First-principles data

Ag2In2S3Te (C2) by r2SCAN → volume per atom 26.7 Å³/atom
CGe14Si (P3m1) by r2SCAN → volume per atom 21.3 Å³/atom
KInO2 (R-3m) by SevenNet-l3i5 (machine-learned potential) → volume per atom 17.5 Å³/atom
Pb4HgS5 (I4/mmm) by PBEsol → volume per atom 24.8 Å³/atom
CuInTe2 (I-42d) by PET-OMAD-S+D3(BJ) (machine-learned potential) → volume per atom 28.6 Å³/atom; vs lab value: volume = 29.33 Å³/atom (diffraction)
V2Ru4ZnSi (P4/nmm), +1.5% equibiaxial strain in (100) by MACE-MPA-0 (machine-learned potential) → volume per atom 13.6 Å³/atom
Sc3Pd4Zn2 (C2/m) by PET-OMat-S (machine-learned potential) → volume per atom 17.3 Å³/atom
BaAgGa3 (I4mm) by PET-OMat-S (machine-learned potential) → volume per atom 23.9 Å³/atom
CaPtN (P42/mmc) by SevenNet-l3i5 (machine-learned potential) → volume per atom 16.9 Å³/atom
HfTiAu2 (C2/m), +1.2% uniaxial strain along [100] by PBEsol → volume per atom 17.8 Å³/atom
ordered Cs0.5Rb1.5CuSn (Pm) by PET-OMAD-S (machine-learned potential) → volume per atom 38.4 Å³/atom
ordered SnS1.25Te0.75 (P3m1), uniaxial [1-100] strain of -1% by r²SCAN+D3(BJ) → volume per atom 26.2 Å³/atom
FePdNi (I4mm) by HSE06 → volume per atom 13.0 Å³/atom
LaPtAs (I4_1md) by r2SCAN → volume per atom 22.7 Å³/atom
HfSi (Fm-3m) by MACE-MPA-0 (machine-learned potential) → volume per atom 19.0 Å³/atom; vs lab value: HfSi (Pnma): volume = 16.97 Å³/atom (diffraction)
RuO4 (C2/c) by vdW-DF2 → volume per atom 16.2 Å³/atom
FeIrZn4 (C2/m) by HSE06 → volume per atom 13.8 Å³/atom
CaCu2O3 (Pmmn), -0.5% biaxial strain in the (001) plane by PBEsol → volume per atom 12.1 Å³/atom
Ti4MnPd3 (P4/mmm) by LDA → volume per atom 14.1 Å³/atom
NpCl3 (P6_3/m) by PBEsol → volume per atom 24.1 Å³/atom; vs lab value: volume = 25.36 Å³/atom (diffraction)
Al4InP2Sb3 (Imm2), +0.75% uniaxial strain along [001] by vdW-DF2 → volume per atom 28.9 Å³/atom
PbHfO3 (I4/mcm) by PBEsol → volume per atom 13.7 Å³/atom; vs lab value: PbHfO3 (Pbam): volume = 14.10 Å³/atom (100 K, diffraction)
MoAs2 (Cmc2_1) by r2SCAN → volume per atom 17.1 Å³/atom; vs lab value: MoAs2 (C2): volume = 16.77 Å³/atom (diffraction)
quartz (SiO2) (P3_221) by Vashishta (force field) → volume per atom 12.6 Å³/atom; vs lab value: volume = 12.58 Å³/atom (diffraction)